DFT results

At the GFN1-xTB (tight binding) level, GeSi2 in P-3m1 (at p = 2 GPa) shows a volume per atom of 22.3 Å³ per atom. At the r2SCAN+D3(BJ) level, BiI2O2Y in P4mm (biaxial ε∥ = +3%, (001) plane) shows a volume per atom of 24.9 Å³ per atom. According to GGA-PBEsol, Ir3RuSr8 in Pm-3m (ε_[111] = +1%, uniaxial) has a volume per atom of 30.3 Å³ per atom. According to r2SCAN+D3(BJ), CsNa2NbO4 in I-42m (biaxial ε∥ = -3%, (001) plane) has a volume per atom of 17.1 Å³ per atom. According to GGA-PBEsol, Ag3Au in I4/mmm has a volume per atom of 16.7 Å³ per atom. At the HSE06+D3 level, HfZrS2Se2 in Cm (+3% uniaxial strain along [010]) shows a volume per atom of 24.8 Å³ per atom. According to WC, CMo2 in P-3m1 (biaxial ε∥ = -0.75%, (10-10) plane) has a volume per atom of 12.3 Å³ per atom. According to SCAN, PbTe3 in P4/mmm has a volume per atom of 32.9 Å³ per atom. According to PET-OMat-S (machine-learned potential), SrPb5Te6 in C2/m has a volume per atom of 36.0 Å³ per atom. According to HSE, ordered ZrIn0.5Al0.5 in P4/mmm has a volume per atom of 20.5 Å³ per atom. According to PET-MAD-S 1.6+D3(BJ) (machine-learned potential), In2Ga2STeSe2 in Pm has a volume per atom of 27.7 Å³ per atom. At the r²SCAN level, NbSbTi2 in P4/mmm shows a volume per atom of 18.1 Å³ per atom. At the AM05 level, Ta3Nb2Zn in P4/mmm shows a volume per atom of 16.9 Å³ per atom. At the r2SCAN+rVV10 level, La2O5Te2Zr2 in I4/mmm (at p = 3 GPa) shows a volume per atom of 19.7 Å³ per atom. According to r²SCAN, RuPt3Cu2Al6 in I4mm has a volume per atom of 13.7 Å³ per atom. At the GGA-PBEsol level, BiCa2Sb2 in Immm shows a volume per atom of 29.4 Å³ per atom. According to DFT-LDA, LaO3Sc in P21/m has a volume per atom of 15.2 Å³ per atom. As measured, LaO3Sc (Pnma) has a volume of 13.31 Å³/atom (diffraction). At the r2SCAN+rVV10 level, Hf2Mg3Ni6Zr in Immm shows a volume per atom of 14.6 Å³ per atom. According to r²SCAN, scheelite-type O4VY (biaxial ε∥ = -1%, (100) plane) has a volume per atom of 11.7 Å³ per atom. When unstrained O4VY (I41/amd) is measured, the volume is 13.28 Å³/atom (diffraction). At the optB88-vdW level, ordered SrS0.75Se0.25 in P4/mmm (at p = 0.5 GPa) shows a volume per atom of 28.3 Å³ per atom. At the DFT-LDA level, Ni5V in F-43m shows a volume per atom of 10.7 Å³ per atom. At the HSEsol level, L10 AuCu in P4/mmm (ε_[110] = +2%, uniaxial) (remark: doubtful: it relaxed to a cell whose proportions differ from the given one's by over 8%) shows a volume per atom of 14.3 Å³ per atom. Experimentally, unstrained AuCu (P4/mmm) has a volume of 14.39 Å³/atom (diffraction). According to rVV10, Ge3S2Se2Te2 in P3m1 has a volume per atom of 24.5 Å³ per atom. At the PET-OMat-S (machine-learned potential) level, Cd4Se5TeZn2 in P3m1 (at p = 0.5 GPa) shows a volume per atom of 28.5 Å³ per atom. At the DFT-LDA level, ordered Sn0.5Ge0.5 in C2/m (at p = 8 GPa) shows a volume per atom of 24.3 Å³ per atom. According to r²SCAN, CdLi2Se4Si in I-4 (ε_[100] = -0.8%, uniaxial) has a volume per atom of 24.3 Å³ per atom. According to GGA-PBEsol, MoPt5 in P-62m has a volume per atom of 15.0 Å³ per atom. According to r2SCANh, AuBaBiSr in F-43m has a volume per atom of 34.1 Å³ per atom. At the r²SCAN level, CaMgSe2 in R-3m shows a volume per atom of 23.2 Å³ per atom. At the HISS level, Br2H4NiO2 in C2/m shows a volume per atom of 15.1 Å³ per atom. According to PET-OMAD-S (machine-learned potential), As4BGaIn2 in Pmm2 has a volume per atom of 22.7 Å³ per atom. According to HSE, Au2CrO2 in P-3m1 has a volume per atom of 13.1 Å³ per atom.